Calculated properties

Task: estimate the DFT-PBE result for ScGaBN3 (P-3m1).
Answer: E_form -0.27 eV/atom

Task: estimate the PBE+D3(BJ) result for 1T-platinum(IV) selenide (P-3m1) (-1.2% biaxial strain in the (0001) plane).
Answer: min. optical phonon freq. at Γ (imag. as negative) 162.0 cm-1

Task: estimate the DFT (LDA) result for Sn4C3Ge (P-43m).
Answer: bulk elastic modulus 110 GPa

Task: estimate the WC result for SnSi4C5 (R3m).
Answer: calculated bandgap 0.27 eV

Q: What does DFT (LDA) give for Y6ScInN8 (yttrium scandium indium nitride) (C2/m) (+2.4% uniaxial strain along [001])?
A: The ΔE vs. the undeformed cell is 6.707 meV per atom and the σ (uniaxial, tension positive) is 6.725 GPa.

Task: estimate the DFT (LDA) result for a 2D form of HfZrSe10 (hafnium zirconium selenide).
Answer: unit-cell parameter a 3.640 Å, unit-cell edge length b 12.12 Å, average nearest-neighbor distance 2.539 Å and distance between the outermost atomic planes 5.029 Å

Task: estimate the PBE+U result for ScCuCr3O8 (P63mc).
Answer: unit-cell parameter a 5.906 Å and c lattice constant 9.546 Å

Q: What does DFT-PBE give for Ba2TiRuO6 (Pmm2)?
A: The magnetic moment is 0.00 Bohr magnetons per atom.

Q: What does DFT-r2SCAN give for GdPd3 intermetallic (Pm-3m) (+0.8% biaxial strain in the (110) plane)?
A: The magnetic moment is 1.81 Bohr magnetons per atom.
Measurements on unstrained GdPd3 (cubic AuCu3 type, Pm-3m) find a saturation moment per atom of 1.75 μB (1.8 K, isothermal magnetisation).

Task: estimate the DFT-PBEsol result for CuTaS3 (copper tantalum sulfide) (Pnma).
Answer: distance from Ta to its farthest first-shell neighbor 2.754 Å

Q: What does DFT-PBEsol give for magnetite (ferrosoferric oxide) (+1.6% biaxial strain in the (001) plane, other dimensions held)?
A: The magnetic moment is 0.57 Bohr magnetons per atom.
Experimentally, unstrained Fe3O4 (magnetite, Fd-3m) has a saturation moment per atom of 0.586 μB (0 K).

Task: estimate the DFT-PBEsol result for Mg3Zn4O7 (magnesium zinc oxide) (R3m) (R3m order with 43% unlike pairs).
Answer: density 4.466 g/cm³, average nearest-neighbor distance 1.970 Å, unit-cell parameter a 3.233 Å and c lattice constant 55.01 Å

Q: What does DFT-PBE give for LiIr intermetallic (P-6m2)?
A: The unit-cell parameter a is 2.666 Å, the c lattice constant is 4.392 Å and the ⟨dNN⟩ (Ir site, 12-fold coordination) is 2.674 Å.
Measurements on LiIr (P-6m2) find a = 2.649, c = 4.397 Å (diffraction).

Task: estimate the PET-OMat-S (machine-learned potential) result for TaNb3As2Bi2 (Pmm2).
Answer: bulk elastic modulus 134 GPa

Task: estimate the PET-OMat-S (machine-learned potential) result for VNCl (Cmmm) (at 6 GPa).
Answer: cell volume per atom 13.1 Å³ per atom

Task: estimate the DFT-PBE result for RbScO2 (rubidium scandium oxide) (P63/mmc).
Answer: unit-cell parameter a 3.285 Å, c lattice constant 12.88 Å, density 4.481 g/cm³, average nearest-neighbor distance 2.352 Å, shortest O nearest-neighbour distance 2.183 Å and distance from O to its farthest first-shell neighbor 2.183 Å
When it is measured, a = 3.251, c = 12.786 Å (diffraction).